Calculated properties

1. Ca₂HgO₂(O₂) (C2/m, monoclinic): DFT (r2SCAN) theoretical least direct gap 2.48 eV
2. Sr2HfZrS6 (P21/c): hybrid DFT (HSE06) theoretical least direct gap 2.15 eV
3. Sr₃Al₂Mo₃O₆N₆ (Ia-3, cubic): hybrid DFT (HSE06) theoretical least direct gap 3.34 eV, theoretical band gap with spin-orbit coupling 3.28 eV
4. Ba2MgSi2O7 (P-421m): hybrid DFT (HSE06) theoretical least direct gap 6.37 eV, density 4.24 g/cm³, energy above competing phases -20 meV/atom [observed: Ba2MgSi2O7 (phase not stated): density = 4.26 g/cm³ (Eu-doped)]
5. MgSnN₂ (magnesium tin nitride) (Pna2₁, orthorhombic): DFT (r2SCAN) theoretical least direct gap 1.59 eV [observed: MgSnN2 (alloy, Fm-3m): band gap = 2.3 eV]
6. Cs₃SbO (P-4m2, tetragonal): hybrid DFT (HSE06) theoretical least direct gap 0.98 eV, theoretical band gap with spin-orbit coupling 0.87 eV
7. Tl₂SnB₆O₁₂ (R-3, rhombohedral): hybrid DFT (HSE06) theoretical least direct gap 5.99 eV, theoretical band gap with spin-orbit coupling 5.66 eV
8. anti-bixbyite Zn₃N₂: hybrid DFT (HSE06) theoretical least direct gap 0.92 eV [observed: Zn3N2 (Ia-3): optical gap = 1.28 eV (film, optical transmission)]
9. Ba₄Ga₈Ge₁₅ (barium gallium germanide) (I-42m, tetragonal): hybrid DFT (HSE06) theoretical least direct gap 0.80 eV, theoretical band gap with spin-orbit coupling 0.69 eV
10. Sr₃SiN₃ (R-3, rhombohedral): hybrid DFT (HSE06) theoretical least direct gap 0.68 eV
11. ZnSb2O4 (P42/mbc): hybrid DFT (HSE06) theoretical least direct gap 3.66 eV
12. KNa₃Ba₄B₂₄Se₄ (C2, monoclinic): hybrid DFT (HSE06) theoretical least direct gap 0.98 eV
13. Ge3B7As3N7 (P-3): hybrid DFT (HSE06) theoretical least direct gap 1.61 eV, theoretical band gap with spin-orbit coupling 1.14 eV
14. ordered Ga₁.₅Al₀.₅O₃ (R3, rhombohedral): hybrid DFT (HSE06) theoretical least direct gap 5.45 eV, theoretical band gap with spin-orbit coupling 5.26 eV [observed: Ga1.5Al0.5O3 (alloy, monoclinic beta, C2/m): band gap = 5.15 eV (film, XPS energy loss onset)]
15. Na8Al6Si6O24S (P23): hybrid DFT (HSE06) theoretical least direct gap 4.28 eV
16. KBaScWO6 (P42/mmc): DFT (r2SCAN) theoretical least direct gap 2.66 eV
17. Cu₂MgTe₂ (copper magnesium telluride) (R-3m, rhombohedral): hybrid DFT (HSE06) theoretical least direct gap 1.61 eV, theoretical band gap with spin-orbit coupling 1.40 eV
18. W4Si11N20 (P-3m1): hybrid DFT (HSE06) theoretical least direct gap 3.04 eV, theoretical band gap with spin-orbit coupling 2.66 eV
19. ordered GaTe₀.₂₅S₀.₇₅ (P6₃/mmc, hexagonal): hybrid DFT (HSE06) theoretical least direct gap 2.58 eV, theoretical band gap with spin-orbit coupling 2.53 eV, density 3.86 g/cm³, energy above competing phases 26 meV/atom
20. RbSn₂CN₃H₆Br₆ (R3, rhombohedral): hybrid DFT (HSE06) theoretical least direct gap 3.34 eV, theoretical band gap with spin-orbit coupling 3.10 eV
21. NaAg₇MnGa₇O₈S₈ (P1, triclinic): hybrid DFT (HSE06) theoretical least direct gap 1.23 eV
22. WMoO6 (R3m): hybrid DFT (HSE06) theoretical least direct gap 3.49 eV, density 5.58 g/cm³, energy above competing phases 21 meV/atom
23. RbB4CN3 (C2/c): hybrid DFT (HSE06) theoretical least direct gap 2.20 eV, theoretical band gap with spin-orbit coupling 2.20 eV
24. Bi₄As₂S₃ (P-3m1, trigonal): hybrid DFT (HSE06) theoretical least direct gap 1.09 eV
25. KNaLa₂Ag(BO₃)₃ (Ima2, orthorhombic): r2SCANh theoretical least direct gap 4.05 eV, density 4.66 g/cm³, energy above competing phases 23 meV/atom
26. InTe (indium telluride) (P6₃/mmc, hexagonal): hybrid DFT (HSE06) theoretical least direct gap 1.07 eV, theoretical band gap with spin-orbit coupling 0.96 eV [observed: InTe (P63/mmc): band gap = 1.8 eV (film, 2 layers, scanning tunnelling spectroscopy)]
27. IrF₃ (iridium fluoride) (Pm-3m, cubic): hybrid DFT (HSE06) theoretical least direct gap 2.46 eV, density 6.48 g/cm³, energy above competing phases 170 meV/atom
28. SrBi₂O₆ (strontium bismuth oxide) (P-31m, trigonal): hybrid DFT (HSE06) theoretical least direct gap 2.91 eV, theoretical band gap with spin-orbit coupling 2.81 eV [observed: optical gap = 2.0 eV (diffuse reflectance)]
29. ThTe2 (P-3m1): hybrid DFT (HSE06) theoretical least direct gap 2.29 eV, theoretical band gap with spin-orbit coupling 1.81 eV
30. YSnF₇ (yttrium tin fluoride) (P2₁, monoclinic): hybrid DFT (HSE06) theoretical least direct gap 7.23 eV
31. Na₂Ba₃Ca₅B₆N₁₂ (P2/m, monoclinic): hybrid DFT (HSE06) theoretical least direct gap 3.46 eV, theoretical band gap with spin-orbit coupling 3.38 eV
32. CaMgSnS₄ (calcium magnesium tin sulfide) (P2/m, monoclinic): hybrid DFT (HSE06) theoretical least direct gap 2.30 eV